Relaxed structures from a DFT study of interstitial P in BaTiO3 (P4mm)

They can include metastable forms and reference structures, such as a clean host or a free molecule. Learned potentials proposed many of the starting structures, and made any amorphous part.

A periodic cell (Ba12O36PTi12, charge +1), relaxed in r2SCAN with forces of up to 0.32 eV/Å left:
61
Lattice="-3.972 -7.944 -4.1134 3.972 -7.944 4.1134 -7.944 3.972 4.1134" pbc="T T T"
Ti -5.868 -6.001 -2.187
O -2.027 -11.872 -2.052
O -3.953 -9.903 -2.095
O -5.979 -7.902 -2.044
O -3.965 -5.984 -2.011
O -1.986 -7.964 -1.907
Ti -1.908 -6.036 -1.848
O -1.997 -3.857 -1.713
Ba -3.952 -11.898 -0.027
Ba -0.114 -11.851 -0.042
Ba -3.955 -7.968 -0.015
O -9.9 -5.876 0.043
Ba -3.963 -4 0.038
O -1.969 -13.885 0.081
O -1.971 -5.993 0.085
Ba -7.626 -4.234 0.107
O -5.957 -2.009 0.114
O -2.004 -1.911 0.087
O -5.865 -6.064 0.164
O -2.105 -9.935 0.263
Ti -6.278 -9.762 1.628
Ti -9.954 -5.956 1.905
O -6.036 -7.972 2.015
Ti -5.918 -5.998 2.037
O -1.996 -3.983 2.039
Ti -1.998 -2.025 1.958
Ti -5.943 -1.943 1.995
O -3.992 -13.878 2.071
O -1.989 -11.915 2.142
Ti -1.851 -9.964 2.093
O -0.032 -9.921 2.122
O -2.025 -7.958 2.138
O 1.956 -7.893 2.082
O -7.958 -5.989 2.129
O -3.952 -5.998 2.126
Ti -1.973 -5.987 2.067
O -0.034 -5.955 2.092
O -5.94 -4.045 2.142
O -7.951 -2.031 2.143
O -3.99 -2 2.093
O -5.963 -0.047 2.082
O -4.362 -10.016 2.595
P -5.592 -10.372 3.662
O -1.909 -2 3.938
Ba -4.038 -4.015 4.042
Ba -4.045 0.068 3.984
Ba 3.884 -7.995 4.072
Ba 0.021 -7.932 4.116
O -1.939 -5.957 4.122
Ba -7.924 -4.059 4.124
Ba -7.916 0.027 4.117
Ba -3.819 -7.818 4.173
O -5.951 -6.045 4.235
O -6.025 -1.991 4.166
O -5.917 -9.163 4.601
O -2.076 -4.017 5.935
Ti -6.048 -2.028 6.017
Ti -5.892 -6.049 6.141
Ti -1.929 -5.818 6.069
O -4.099 -1.935 6.053
O -3.976 -5.952 6.214

A periodic cell (Ba26O78PTi26, charge +1), relaxed in r2SCAN:
131
Lattice="11.9159 3.972 0 0 11.9159 -4.1134 3.972 0 12.3402" pbc="T T T"
Ti 9.836 9.995 -2.253
Ti 5.926 9.941 -2.164
Ti 9.941 13.902 -2.155
Ti 1.99 9.859 -2.145
O 1.991 7.934 -1.996
O 5.954 7.932 -2.011
O 3.989 9.899 -1.999
O 7.932 9.955 -2.039
O 5.976 11.897 -1.999
O 9.903 11.947 -2.028
O 7.963 13.933 -1.99
O 11.92 13.897 -2.003
O 2.073 11.821 -1.864
Ba 11.542 8.231 -0.223
Ba 7.92 3.971 -0.058
Ba 7.883 7.963 -0.052
Ba 4.034 4.019 -0.035
O 9.912 5.978 0.049
Ba 3.954 7.921 -0.013
Ba 7.92 11.927 -0.011
Ba 11.894 11.924 -0.022
O 5.937 1.988 0.145
O 1.946 5.91 0.103
O 5.959 5.951 0.112
O 1.986 9.901 0.133
O 5.97 9.9 0.137
Ba 4.083 11.791 0.136
O 9.923 13.902 0.11
O 9.808 10.042 0.156
P 1.552 2.619 0.724
O 12.276 6.025 1.759
Ti 9.801 5.982 1.912
Ti 6.035 1.997 1.987
Ti 1.904 5.907 1.972
Ti 5.867 5.966 1.969
Ti 1.962 9.865 1.979
Ti 5.96 9.9 2.013
Ti 9.871 9.987 2.006
Ti 9.902 13.918 1.965
O 5.967 3.969 2.117
O 10.009 4.02 2.09
O 7.988 5.947 2.076
O 4.008 5.995 2.09
O 5.991 7.918 2.104
O 9.953 7.918 2.083
O 1.974 7.966 2.121
O 3.978 9.905 2.123
O 11.883 9.947 2.095
O 5.964 11.89 2.121
O 9.913 11.926 2.138
O 11.903 13.906 2.099
O 7.942 9.912 2.152
O 4.092 1.93 2.268
O 2.059 4.136 2.402
Ti 2.31 1.691 2.57
Ba 7.947 3.984 4.099
Ba 3.953 7.933 4.096
Ba 7.948 7.93 4.093
Ba 11.915 7.955 4.093
Ba 3.959 11.882 4.087
Ba 7.924 11.923 4.086
Ba 11.894 11.916 4.091
Ba 11.887 3.916 4.15
Ba 4.015 4.023 4.182
O 5.969 5.957 4.211
O 10.002 5.955 4.174
O 5.956 9.842 4.166
O 9.917 9.927 4.207
O 9.918 13.912 4.209
O 13.877 13.893 4.209
O 5.982 1.985 4.255
O 13.881 10.002 4.261
O 1.917 2.014 4.356
Ti 9.945 5.971 6.045
Ti 5.947 9.963 6.016
O 5.945 11.821 6.014
Ti 9.877 13.912 6.044
Ti 13.862 13.853 6.043
Ti 5.962 2.011 6.105
Ti 5.959 5.998 6.071
Ti 9.913 9.929 6.054
Ti 13.871 9.913 6.078
O 3.952 1.986 6.232
O 7.951 1.99 6.226
O 5.963 3.964 6.228
O 9.925 3.97 6.203
O 13.891 3.98 6.247
O 3.974 5.966 6.218
O 7.962 5.951 6.184
O 5.965 7.902 6.22
O 9.922 7.94 6.196
O 3.959 9.903 6.193
O 7.942 9.908 6.205
O 11.887 9.937 6.206
O 9.907 11.92 6.208
O 13.878 11.947 6.23
O 11.902 13.91 6.209
Ti 13.899 5.915 6.258
O 11.887 5.953 6.254
O 13.885 7.973 6.252
Ba 15.79 15.784 8.149
O 5.936 1.983 8.248
Ba 3.948 4.007 8.18
Ba 7.939 3.996 8.179
Ba 11.883 3.955 8.21
Ba 3.972 7.949 8.171
Ba 7.938 7.936 8.177
Ba 11.878 7.95 8.189
Ba 7.976 11.876 8.179
Ba 11.873 11.941 8.163
O 5.966 5.962 8.34
O 9.906 5.96 8.333
O 13.867 5.951 8.282
O 9.915 9.92 8.331
O 13.854 9.995 8.276
O 13.87 13.901 8.347
O 5.959 9.941 8.361
Ti 5.903 2.039 10.092
O 3.922 2.018 10.245
Ti 13.871 5.934 10.18
Ti 5.942 5.954 10.184
Ti 9.918 5.976 10.169
O 13.809 7.986 10.214
O 7.929 1.998 10.288
O 5.927 3.951 10.283
O 9.913 3.967 10.33
O 13.88 3.998 10.303
O 7.923 5.947 10.341
O 11.897 5.953 10.31
O 15.857 9.996 10.253
O 5.878 1.468 12.023

A periodic cell (Ba26O78PTi26, charge +3), relaxed in r2SCAN with forces of up to 0.14 eV/Å left:
131
Lattice="11.9159 3.972 0 0 11.9159 -4.1134 3.972 0 12.3402" pbc="T T T"
O 5.975 13.868 -3.978
Ti 5.914 10.056 -2.183
Ti 1.989 9.925 -2.136
Ti 9.861 9.91 -2.135
Ti 10.005 13.823 -2.068
O 1.976 7.921 -2.043
O 3.961 9.921 -2.027
O 7.947 9.948 -2.011
O 11.9 9.898 -2.013
O 1.987 11.907 -1.996
O 5.943 11.915 -1.985
O 9.959 11.873 -1.958
O 7.957 13.844 -1.954
O 5.983 8.091 -1.942
O 11.937 13.866 -1.949
Ba 3.927 3.952 0.038
O 6.169 5.73 0.043
Ba 11.917 7.939 0.004
Ba 3.957 11.916 -0.017
Ba 7.945 11.903 -0.003
Ba 11.93 11.888 0.007
O 1.99 1.987 0.116
O 1.97 5.955 0.122
Ba 3.944 7.961 0.076
Ba 7.969 7.978 0.053
O 2.001 9.909 0.122
O 5.946 9.944 0.137
O 9.933 9.918 0.13
O 9.951 13.87 0.124
Ba 8.173 3.761 0.246
O 9.961 5.933 0.152
Ti 1.985 1.972 1.965
Ti 5.958 2.01 1.978
Ti 1.979 5.943 1.958
O 4.023 5.934 2.05
Ti 9.962 5.952 2.004
Ti 1.987 9.932 1.969
Ti 5.954 9.942 1.965
Ti 9.941 9.925 1.975
Ti 9.948 13.876 1.958
O 3.977 1.976 2.11
O 5.978 3.935 2.138
O 2 3.969 2.107
O 7.952 5.929 2.139
O 11.937 5.958 2.128
O 1.998 7.941 2.114
O 5.97 7.883 2.062
O 9.934 7.942 2.116
O 3.971 9.924 2.109
O 7.944 9.926 2.111
O 11.927 9.925 2.112
O 5.957 11.92 2.111
O 9.941 11.922 2.124
O 11.914 13.906 2.124
O 9.979 3.94 2.167
Ti 5.988 5.941 2.236
Ba 3.955 3.945 4.101
Ba 7.973 3.928 4.122
Ba 11.937 3.96 4.095
O 5.943 5.936 4.129
Ba 3.957 7.947 4.092
Ba 11.933 7.94 4.077
Ba 7.951 7.961 4.076
Ba 3.957 11.937 4.066
Ba 7.959 11.918 4.074
Ba 11.94 11.908 4.077
O 1.991 1.979 4.231
O 5.951 1.973 4.245
O 9.932 5.963 4.186
O 9.949 9.949 4.204
O 13.912 9.916 4.214
O 5.932 9.954 4.159
O 13.89 13.912 4.222
O 9.951 13.948 4.294
Ti 9.952 5.93 6.023
Ti 9.961 9.881 6.037
Ti 13.919 9.947 6.049
Ti 5.891 10.004 5.981
Ti 5.952 1.946 6.07
Ti 5.956 5.916 6.131
Ti 13.903 5.963 6.058
O 5.905 7.959 6.136
O 7.925 9.992 6.149
Ti 9.988 13.765 6.122
Ti 13.898 13.926 6.056
O 3.966 1.985 6.234
O 7.949 1.987 6.228
O 5.955 3.993 6.208
O 9.92 3.982 6.201
O 13.889 3.973 6.232
O 3.964 5.935 6.192
O 7.886 5.979 6.159
O 11.895 5.963 6.204
O 13.889 7.922 6.23
O 9.899 7.983 6.174
O 3.976 9.937 6.188
O 11.904 9.926 6.217
O 5.947 11.935 6.19
O 9.94 11.933 6.226
O 13.913 11.887 6.211
O 11.947 13.86 6.255
Ba 7.715 8.169 7.888
O 9.85 6.03 8.093
Ba 7.93 3.923 8.16
Ba 3.944 3.954 8.185
Ba 11.922 3.969 8.181
Ba 3.936 7.948 8.169
Ba 11.96 7.965 8.166
Ba 3.999 11.899 8.233
Ba 7.915 11.941 8.19
Ba 11.953 11.896 8.217
O 5.967 1.999 8.338
O 5.929 5.971 8.26
O 9.904 9.947 8.323
O 13.85 5.937 8.421
O 13.897 9.907 8.363
O 5.914 9.96 8.352
O 13.967 13.83 8.412
Ti 9.21 6.673 9.626
Ti 5.808 5.976 10.139
Ti 6.023 2.024 10.177
O 3.965 1.977 10.344
O 7.962 2.039 10.346
O 5.923 3.963 10.307
Ti 14.038 5.943 10.256
O 13.93 3.926 10.374
O 7.779 5.917 10.362
O 13.848 7.896 10.375
O 10.149 3.931 10.584
O 11.949 5.734 10.588
P 10.481 5.398 10.91

A periodic cell (Ba26O78PTi26, charge +5), relaxed in r2SCAN:
131
Lattice="11.9159 3.972 0 0 11.9159 -4.1134 3.972 0 12.3402" pbc="T T T"
Ti 5.928 12.396 -2.995
Ti 2.129 9.961 -2.117
Ti 9.988 9.967 -2.096
O 7.236 13.758 -2.1
O 1.996 7.95 -1.974
O 5.958 7.941 -2.047
O 3.971 9.903 -1.978
O 7.94 9.893 -1.953
O 11.903 9.957 -1.978
O 2.102 11.986 -2.019
O 9.874 11.962 -1.978
Ti 10.165 13.937 -2.048
O 11.957 13.949 -1.965
Ti 6.069 9.795 -1.808
O 5.965 11.7 -1.352
Ba 4.001 3.941 -0.022
Ba 7.931 3.922 -0.029
Ba 3.952 7.909 0.019
Ba 7.996 7.897 0.028
Ba 11.896 7.958 -0.027
Ba 11.944 11.919 0.016
O 1.986 2.009 0.096
O 2.013 5.907 0.11
O 9.915 5.903 0.134
O 5.974 9.734 0.143
O 9.939 9.93 0.111
O 1.998 9.958 0.112
Ba 3.911 11.942 0.114
Ba 8.043 11.943 0.117
O 9.901 13.921 0.09
O 5.969 5.928 0.165
Ti 1.981 5.95 1.943
O 4.68 1.868 2.034
Ti 1.779 1.988 1.987
Ti 9.825 5.96 1.967
Ti 5.921 6.099 2.007
Ti 2.011 9.944 1.959
Ti 9.942 9.939 1.962
Ti 5.97 10.006 2.024
O 5.957 11.898 2.042
Ti 9.985 13.957 2.016
O 2.078 3.892 2.124
O 3.996 5.924 2.135
O 7.946 5.935 2.145
O 11.908 5.922 2.1
O 2.001 7.917 2.076
O 9.936 7.902 2.094
O 3.979 9.929 2.095
O 7.949 9.918 2.106
O 11.956 9.877 2.089
O 9.959 11.886 2.11
O 11.915 13.905 2.081
O 9.86 3.938 2.183
O 5.96 7.911 2.159
O 5.986 3.966 2.281
P 5.974 2.501 2.647
Ba 11.941 11.926 4.032
O 5.975 2.249 4.143
Ba 3.946 7.948 4.08
Ba 7.959 7.961 4.102
Ba 11.912 7.957 4.095
O 5.951 9.924 4.149
O 9.952 9.887 4.149
Ba 7.948 11.94 4.053
Ba 3.952 11.957 4.083
O 9.929 13.917 4.118
O 2.013 2.005 4.199
Ba 11.927 4.001 4.154
Ba 3.87 4.083 4.23
O 13.89 9.933 4.227
O 13.923 13.917 4.16
Ba 8.078 4.106 4.275
O 5.971 5.963 4.262
O 9.965 6.018 4.284
Ti 9.93 10.005 5.946
Ti 5.897 9.921 5.987
O 9.929 11.89 6.023
Ti 9.937 13.879 6.007
Ti 13.903 13.968 5.979
Ti 5.967 6.029 6.09
Ti 13.895 5.987 6.089
Ti 9.963 6.064 6.128
Ti 13.904 9.937 6.054
O 5.904 11.892 6.13
O 11.95 13.893 6.133
O 3.994 2.015 6.206
O 7.901 2.006 6.21
O 9.958 3.978 6.23
O 13.897 3.987 6.227
O 3.981 5.971 6.228
O 11.948 5.992 6.235
O 5.964 7.965 6.211
O 13.907 7.963 6.227
O 3.986 9.923 6.176
O 7.97 9.929 6.19
O 11.916 9.953 6.236
O 13.959 11.925 6.178
O 5.966 3.992 6.277
O 7.965 5.997 6.252
O 9.96 7.995 6.308
Ti 5.97 2.117 6.353
Ba 7.594 11.897 7.926
Ba 12.289 11.928 8.015
O 9.921 13.647 7.973
O 5.932 2.015 8.243
Ba 3.943 4.048 8.237
Ba 7.979 4.03 8.229
Ba 11.926 3.996 8.188
Ba 4.024 7.975 8.202
Ba 7.968 7.989 8.208
Ba 11.942 7.99 8.227
O 13.898 5.995 8.339
O 5.978 6.009 8.367
O 9.954 5.972 8.356
O 5.95 9.926 8.373
O 13.923 9.94 8.385
O 13.895 13.946 8.441
O 9.933 10.678 8.653
O 7.897 1.985 10.238
Ti 5.919 2.095 10.211
Ti 9.953 5.906 10.19
Ti 6.005 6.037 10.202
Ti 13.883 6.003 10.178
O 3.983 1.993 10.315
O 5.948 3.956 10.307
O 9.936 3.957 10.314
O 13.909 3.957 10.306
O 7.952 5.946 10.354
O 11.917 5.943 10.353
O 13.904 7.935 10.357
Ba 15.84 3.964 12.272

A periodic cell (Ba26O78PTi26, atomic moments summing to 0.6 μB), relaxed in r2SCAN with forces of up to 0.13 eV/Å left:
131
Lattice="11.9159 3.972 0 0 11.9159 -4.1134 3.972 0 12.3402" pbc="T T T"
Ti 9.914 9.945 -2.176
Ti 5.974 9.909 -2.114
Ti 1.988 10 -2.113
Ti 9.91 13.87 -2.109
O 1.995 7.891 -1.992
O 5.982 7.933 -1.999
O 4.003 9.899 -1.998
O 7.958 9.929 -1.997
O 11.916 9.924 -2.022
O 5.96 11.908 -2.001
O 9.921 11.904 -1.993
O 7.938 13.895 -1.986
O 11.903 13.873 -2
O 1.995 11.825 -1.817
P 1.985 1.692 -0.071
Ba 4.157 4.079 -0.079
Ba 11.754 8.043 -0.091
Ba 7.946 3.972 -0.027
Ba 3.966 7.921 -0.014
Ba 7.953 7.933 -0.023
Ba 3.997 11.888 0.012
Ba 7.941 11.911 -0.021
Ba 11.94 11.895 -0.017
O 5.94 1.983 0.13
O 9.963 5.948 0.109
O 6.011 5.989 0.124
O 1.997 9.876 0.13
O 5.977 9.903 0.102
O 9.911 9.958 0.119
O 9.94 13.889 0.097
O 2 5.894 0.168
O 1.995 3.087 0.635
Ti 5.951 2 1.992
Ti 1.984 5.915 2.022
Ti 5.968 5.986 1.983
Ti 9.948 5.955 1.967
Ti 1.988 9.88 1.965
Ti 5.965 9.922 1.959
Ti 9.925 9.936 1.968
Ti 9.939 13.891 1.95
O 5.98 3.977 2.106
O 9.939 3.966 2.112
O 4.027 5.981 2.117
O 7.98 5.961 2.115
O 9.94 7.949 2.095
O 2.001 7.961 2.136
O 5.991 7.952 2.114
O 3.996 9.923 2.104
O 7.958 9.933 2.112
O 11.91 9.947 2.114
O 5.974 11.904 2.067
O 9.933 11.922 2.108
O 7.967 13.902 2.07
O 11.922 13.897 2.096
O 3.954 1.992 2.173
O 11.94 5.964 2.168
Ti 1.999 2.067 2.307
O 2.004 4.144 2.617
Ba 11.907 3.948 4.127
Ba 7.953 3.983 4.088
Ba 3.994 7.957 4.1
Ba 7.953 7.95 4.092
Ba 3.971 11.883 4.062
Ba 7.96 11.902 4.062
Ba 11.914 11.919 4.084
O 5.965 1.988 4.193
Ba 4.042 4.021 4.169
O 5.989 5.986 4.23
O 9.938 5.965 4.231
Ba 11.875 7.976 4.159
O 5.974 9.918 4.209
O 9.931 9.937 4.222
O 9.956 13.899 4.187
O 13.901 13.891 4.217
O 1.984 1.96 4.254
O 13.913 10.07 4.297
Ti 9.92 13.901 6.03
Ti 5.985 1.992 6.063
Ti 13.916 5.941 6.148
Ti 5.976 5.999 6.083
Ti 9.938 5.962 6.071
Ti 9.938 9.925 6.064
Ti 5.96 9.982 6.062
Ti 13.903 9.955 6.094
O 5.968 11.903 6.107
Ti 13.878 13.87 6.052
O 3.967 1.991 6.198
O 5.983 3.991 6.204
O 9.939 3.975 6.211
O 13.91 3.975 6.229
O 3.992 5.988 6.238
O 7.963 5.977 6.225
O 11.922 5.966 6.22
O 5.978 7.956 6.231
O 9.934 7.957 6.225
O 13.907 7.961 6.219
O 3.972 9.928 6.215
O 7.965 9.935 6.223
O 11.913 9.949 6.231
O 9.944 11.921 6.213
O 11.922 13.903 6.207
O 13.902 11.952 6.272
O 5.968 1.967 8.107
Ba 3.965 4.018 8.16
Ba 7.976 4.005 8.153
Ba 11.918 3.96 8.187
Ba 3.997 7.963 8.212
Ba 7.939 7.96 8.208
Ba 11.921 7.956 8.193
Ba 8.118 11.775 8.222
Ba 11.911 11.932 8.205
Ba 15.72 15.735 8.207
O 5.975 5.972 8.33
O 9.945 5.976 8.318
O 13.886 5.954 8.274
O 13.898 9.958 8.331
O 9.969 9.898 8.363
O 5.966 9.985 8.36
O 13.86 13.878 8.372
Ti 5.961 2.055 9.947
Ti 13.916 5.945 10.14
O 3.955 1.999 10.171
O 7.971 2.004 10.192
O 5.965 3.933 10.223
Ti 5.971 5.996 10.172
Ti 9.965 5.978 10.153
O 9.97 3.978 10.298
O 13.894 3.979 10.312
O 7.967 5.952 10.319
O 11.93 5.959 10.307
O 13.88 7.942 10.288

A periodic cell (Ba26O78PTi26, charge +4, atomic moments summing to 0.7 μB), relaxed in r2SCAN with forces of up to 0.13 eV/Å left:
131
Lattice="11.9159 3.972 0 0 11.9159 -4.1134 3.972 0 12.3402" pbc="T T T"
Ti 9.973 9.879 -2.173
Ti 6.03 9.952 -2.159
Ti 9.824 13.792 -2.157
Ti 2.097 9.826 -2.14
O 1.915 7.994 -1.998
O 5.936 7.987 -2.007
O 11.908 9.934 -2.007
O 3.922 10.022 -2
O 7.942 9.974 -2.016
O 5.976 11.95 -1.997
O 9.996 11.97 -2.005
O 7.978 13.969 -2.016
O 1.631 11.912 -1.859
O 11.906 14.245 -1.874
Ba 3.982 3.99 -0.072
Ba 7.934 3.98 -0.091
Ba 11.914 7.933 -0.073
Ba 7.92 7.952 -0.059
Ba 3.983 7.941 -0.02
Ba 3.974 11.914 0.026
Ba 7.927 11.909 -0.011
Ba 11.907 11.935 0.006
O 5.951 1.985 0.117
O 1.975 5.95 0.114
O 5.961 5.946 0.099
O 9.966 5.919 0.125
O 1.98 9.924 0.148
O 5.952 9.924 0.099
O 9.933 9.925 0.098
O 1.951 1.947 0.161
O 9.919 13.901 0.152
Ti 5.954 1.985 1.945
Ti 5.878 5.939 1.937
Ti 1.933 6.004 1.945
Ti 9.817 6.054 1.946
Ti 5.971 9.911 1.941
Ti 9.919 9.977 1.931
Ti 2.088 2.092 1.974
P 11.914 3.967 1.974
Ti 2.02 9.91 1.994
Ti 9.887 13.9 1.996
O 3.937 1.918 2.11
O 1.915 3.916 2.113
O 5.937 3.939 2.103
O 3.974 5.911 2.084
O 7.993 5.862 2.093
O 1.991 7.902 2.102
O 5.978 7.894 2.079
O 10 7.883 2.097
O 3.979 9.889 2.106
O 7.961 9.882 2.075
O 11.919 9.915 2.094
O 5.954 11.893 2.081
O 9.917 11.872 2.101
O 7.933 13.878 2.105
O 10.275 3.97 2.237
O 11.913 5.609 2.231
O 11.906 13.854 2.159
O 13.93 15.871 2.17
Ba 3.981 11.905 4.004
Ba 3.985 3.977 4.1
Ba 7.951 3.976 4.124
Ba 3.982 7.913 4.064
Ba 7.947 7.924 4.067
Ba 11.908 7.933 4.128
Ba 7.941 11.897 4.057
Ba 11.891 11.893 4.074
O 5.961 1.988 4.217
O 5.969 5.95 4.21
O 5.99 9.89 4.153
O 9.924 9.909 4.214
O 13.899 9.914 4.213
O 13.88 13.848 4.168
O 9.907 13.88 4.221
O 1.984 1.989 4.263
O 9.927 5.956 4.272
Ba 11.912 3.987 4.667
Ti 5.957 5.946 6.044
Ti 5.998 9.865 5.972
Ti 9.928 9.943 6.045
Ti 13.901 9.927 6.044
Ti 13.86 13.835 5.981
Ti 9.916 13.899 6.047
Ti 5.971 1.987 6.055
Ti 9.887 6.029 6.114
Ti 13.942 6.018 6.112
O 3.969 9.865 6.084
O 6.02 11.942 6.078
O 3.976 2 6.222
O 5.969 3.984 6.19
O 3.973 5.979 6.2
O 7.931 5.973 6.23
O 5.974 7.958 6.19
O 9.908 7.955 6.231
O 13.914 7.965 6.22
O 7.932 9.922 6.191
O 11.907 9.925 6.2
O 9.907 11.916 6.207
O 13.878 11.92 6.201
O 11.911 13.888 6.196
O 9.889 3.948 6.287
O 11.905 5.997 6.285
Ba 3.971 11.914 7.545
Ba 3.978 7.952 8.142
Ba 7.935 11.91 8.146
Ba 3.99 3.994 8.168
Ba 7.952 3.994 8.187
Ba 11.893 3.977 8.25
Ba 7.944 7.961 8.181
Ba 11.895 7.974 8.183
Ba 11.897 11.901 8.152
O 5.989 2.02 8.267
O 5.951 5.983 8.344
O 9.905 5.99 8.343
O 13.888 6.01 8.284
O 9.915 9.955 8.348
O 13.906 9.953 8.342
O 5.914 9.976 8.379
O 13.933 13.941 8.369
Ti 5.997 1.998 10.077
Ti 13.856 5.978 10.097
O 3.978 2.067 10.205
O 13.836 3.991 10.198
Ti 5.958 5.91 10.169
Ti 9.908 5.98 10.175
O 7.938 2.016 10.316
O 5.97 3.997 10.309
O 9.932 3.991 10.317
O 7.926 6.001 10.332
O 11.915 6.003 10.305
O 13.886 7.972 10.312

A periodic cell (Ba12O36PTi12, charge +3), relaxed in r2SCAN with forces of up to 0.24 eV/Å left:
61
Lattice="-3.972 -7.944 -4.1134 3.972 -7.944 4.1134 -7.944 3.972 4.1134" pbc="T T T"
Ba -3.97 -7.949 -4.046
O -3.976 -9.876 -2.028
O -5.979 -7.896 -2.033
O -1.97 -7.941 -2.032
Ti -6.008 -6.012 -1.953
O -3.961 -5.955 -2.029
O -2.086 -11.807 -1.882
O -7.949 -5.952 -1.914
Ba -4.031 -8.017 -0.07
Ba -3.965 -4.004 -0.089
O -5.982 -5.98 0.042
O -1.925 -6.04 -0.039
Ba -7.947 -3.968 -0.009
O -1.976 -1.927 0.001
Ba -4.087 -11.802 0.139
O -1.984 -9.925 0.099
O -9.943 -5.983 0.138
O -5.933 -1.999 0.063
O -2.119 -13.801 0.171
O -6.046 -9.966 0.173
Ti -2.025 -6.161 1.743
O -1.866 -3.909 1.84
Ti -2.004 -2.039 1.839
Ti -1.891 -9.991 1.934
O -3.946 -6.157 1.872
Ti -9.932 -2.037 1.941
Ti -5.936 -2.013 1.872
Ti -5.874 -9.922 2.008
O -1.927 -7.968 2.042
Ti -6.034 -5.984 1.958
Ti -10.001 -5.883 1.974
O -1.991 -11.877 2.116
O -4.022 -9.918 2.101
O 0.02 -9.92 2.062
O -6.032 -7.989 2.123
O -7.923 -5.972 2.083
O -5.892 -4.044 2.091
O -7.901 -2.034 2.083
O -3.943 -2.042 2.074
O -9.89 0.006 2.073
O 1.963 -7.742 2.182
O -0.149 -5.882 2.202
O -5.936 -0.112 2.184
Ti 1.585 -5.599 2.513
Ba -3.524 -4.414 3.611
Ba -7.898 -4.036 4.033
Ba -7.915 -0.026 4.05
Ba -3.934 -7.99 4.076
Ba -7.909 -7.922 4.144
Ba -3.986 -0.039 4.101
O -5.975 -9.936 4.199
Ba -0.029 -7.985 4.156
O -5.891 -5.944 4.197
O -1.881 -6.131 4.359
O -5.945 -2.033 4.549
P -4.951 -3.018 5.327
Ti -5.879 -6.082 6.057
O -3.992 -5.959 6.225
Ti -1.971 -5.962 6.164
O -2.039 -4 6.253
O -4.23 -1.99 6.324
